r2SCAN run on tetragonal AlGe₂Pt₅Si₂Ti₅ in I4̄m2 finished: ΔEf = -0.99 eV atom⁻¹
r2SCAN+U run on orthorhombic O₆Sr₃W in Pnma finished: ΔEf = -2.99 eV atom⁻¹
HSE06 run on 2H-CSi in P6₃mc finished: ΔEf = -0.27 eV atom⁻¹ [experimental value: CSi (cubic, beta, F-43m): formation enthalpy = -65.3 kJ/mol (298.15 K)]
r2SCAN+rVV10 run on Ca2SnGeTe4 in Cm finished: ΔEf = -1.02 eV atom⁻¹
r2SCAN run on AlB2-type CaGa₂ finished: ΔEf = -0.58 eV atom⁻¹ [experimental value: CaGa2 (P63/mmc): formation enthalpy = -116 kJ/mol (give or take 0.05, at 298 K, by liquid-gallium solution calorimetry)]
r2SCAN0 run on Lu2ZrO5 in Cmc21 finished: ΔEf = -3.86 eV atom⁻¹
r2SCAN+rVV10 run on SrDyAuSe3 in Pnma finished: ΔEf = -1.70 eV atom⁻¹
r2SCAN run on orthorhombic O₂Sr in Immm finished: ΔEf = -2.08 eV atom⁻¹ [experimental value: O2Sr (I4/mmm): formation enthalpy = -631.4 kJ/mol, or -2.181 eV/atom (298 K)]
r2SCAN run on cubic B₆Co₈Mn₁₃Ta₂ in Fm3̄m finished: ΔEf = -0.22 eV atom⁻¹
r2SCAN+U run on NaCuF2 in R-3m finished: ΔEf = -2.12 eV atom⁻¹
r2SCAN run on triclinic B₂O₄₇Si₁₈Zn₈ in P1 finished: ΔEf = -2.68 eV atom⁻¹
r2SCAN run on tetragonal B₂HfTaW in P4/mbm finished: ΔEf = -0.70 eV atom⁻¹
r2SCAN run on triclinic ordered Ca₂Zr₀.₅Ti₀.₅NbO₆ in P1̄ finished: ΔEf = -3.29 eV atom⁻¹
r2SCAN+rVV10 run on orthorhombic InLi₃Sn₂ in Cmcm finished: ΔEf = -0.30 eV atom⁻¹
r2SCAN+U+rVV10 run on trigonal Cl₆Na₂Ti in P3̄m1 finished: ΔEf = -1.87 eV atom⁻¹
r2SCAN+U run on SrVF5 in P21/c finished: ΔEf = -3.67 eV atom⁻¹
r2SCAN run on rhombohedral BeHfO₃ in R3̄c finished: ΔEf = -3.35 eV atom⁻¹
r2SCAN run on tetragonal CdGeSe₄Zn in I4̄ finished: ΔEf = -0.59 eV atom⁻¹
r2SCAN+rVV10 run on GeSiAs2 in R3m finished: ΔEf = -0.06 eV atom⁻¹
r2SCAN+rVV10 run on trigonal As₂O₆Tl in P3̄1m finished: ΔEf = -1.24 eV atom⁻¹
r2SCAN run on trigonal Cu₂Pb₄Se₅ in P3̄m1 finished: ΔEf = -0.49 eV atom⁻¹
r2SCAN+rVV10 run on monoclinic Hf₂O₃Se in P2₁ finished: ΔEf = -3.12 eV atom⁻¹
r2SCAN+U run on rhombohedral Mg₁₅NiO₁₆ in R3̄m finished: ΔEf = -2.93 eV atom⁻¹
r2SCAN run on hexagonal TaTi₇ in P6̄m2 finished: ΔEf = 0.06 eV atom⁻¹